DFT results

r2SCAN0 run on orthorhombic indium vanadate (InVO₄) [Cmcm, orthorhombic], based on the r2SCAN crystal structure finished: calculated Eg = 5.80 eV
r2SCAN0 run on carlinite (thallium(I) sulfide) finished: calculated Eg = 2.05 eV; vs measured: band gap 1.12 eV (anti-CdI2-type superstructure, optical absorption)
r2SCAN+rVV10 run on orthorhombic Ag₂O₂Pd [Immm, orthorhombic] finished: calculated Eg = 0.28 eV
DFT-HSE06 run on calcite-type gallium borate finished: calculated Eg = 6.20 eV
PBE0 run on tetragonal Cu₄O₃ [I4₁/amd, tetragonal], based on the r2SCAN crystal structure finished: calculated Eg = 3.26 eV; vs measured: Cu4O3 (I41/amd): band gap 1.5 eV (film, optical absorption)
CAM-B3LYP run on tetragonal copper iron sulfide (CuFeS₂) [I4̄2d, tetragonal], based on the r2SCAN crystal structure finished: calculated Eg = 4.26 eV; vs measured: band gap 0.53 eV (chalcopyrite)
r2SCANh run on scheelite-type calcium molybdate [I4₁/a, tetragonal] finished: calculated Eg = 4.73 eV; vs measured: band gap 4.76 eV (single crystal, optical absorption edge)
r2SCAN0 run on β-potassium hexafluoroaluminate [I4/m, tetragonal] finished: calculated Eg = 10.25 eV
r2SCAN+DMFT on the frontier bands at 600 K, paramagnetic run on Cs2AgF4 [Cmce], on the r2SCAN structure finished: calculated Eg = 3.30 eV; vs measured: Cs2AgF4 (phase not stated): optical gap 2.2 eV (charge-transfer absorption, optical absorption)
G₀W₀@r2SCAN run on monoclinic KSb [P2₁/c, monoclinic], based on the r²SCAN-rVV10 crystal structure finished: calculated Eg = 1.56 eV; vs measured: band gap 0.9 eV
vdW-DF2 run on α-copper indium diselenide finished: calculated Eg = 0.00 eV; vs measured: band gap 1.04 eV (chalcopyrite)
CAM-B3LYP run on monoclinic GeIn₂Li₂Se₆ [Cc, monoclinic], based on the r²SCAN-rVV10 crystal structure finished: calculated Eg = 4.77 eV; vs measured: band gap 2.3 eV
PBE0 run on monoclinic Ga2S3 [Cc] finished: calculated Eg = 3.62 eV; vs measured: band gap 3.2 eV
an optimally tuned hybrid with spin-orbit coupling run on pyrite-type ruthenium disulfide, based on the r2SCAN crystal structure finished: calculated Eg = 1.11 eV; vs measured: band gap 1.38 eV
G₀W₀@PBE run on Cs3As [P63cm], on the r2SCAN+rVV10 structure finished: calculated Eg = 0.74 eV
HSE06+D3 run on monoclinic AsKSe₂ [Cc, monoclinic] finished: calculated Eg = 2.27 eV
DFT-HSE06 run on Ag7PbP3S12 [P21/c], on the r2SCAN structure (remark: it relaxed far from the starting structure) finished: calculated Eg = 2.66 eV; vs measured: Ag7PbP3S12 (monoclinic): band gap 2.09 eV
DD-r2SCANH with spin-orbit coupling run on NbI5 [P-1], on the r2SCAN+rVV10 structure finished: calculated Eg = 1.15 eV; vs measured: NbI5 (phase not stated): band gap 1.0 eV
HSEsol run on orthorhombic Ba₂BiFeS₅ [Pnma, orthorhombic] finished: calculated Eg = 2.14 eV; vs measured: band gap 1.28 eV (orthorhombic Pnma, powder, UV-vis-NIR absorption)
B3LYP run on orthorhombic Ba₃Er₂P₄S₁₆ [Pbcn, orthorhombic], based on the r2SCAN crystal structure (remark: 4f levels left out) finished: calculated Eg = 3.81 eV
PBE0 run on Ba2B6O9(OH)4 [P21] finished: calculated Eg = 7.92 eV
DFT-HSE06 run on 2H-tin disulfide [P3̄m1, trigonal], based on the r²SCAN-rVV10 crystal structure finished: calculated Eg = 2.32 eV; vs measured: band gap 2.2 eV (2H, indirect)
CAM-B3LYP run on elpasolite cesium silver bismuth bromide, based on the r²SCAN-rVV10 crystal structure finished: calculated Eg = 4.56 eV; vs measured: band gap 1.95 eV (double perovskite, single crystal, indirect)
LC-ωPBE run on BaCrO4 [Pnma], on the r2SCAN structure finished: calculated Eg = 9.91 eV; vs measured: band gap 2.6 eV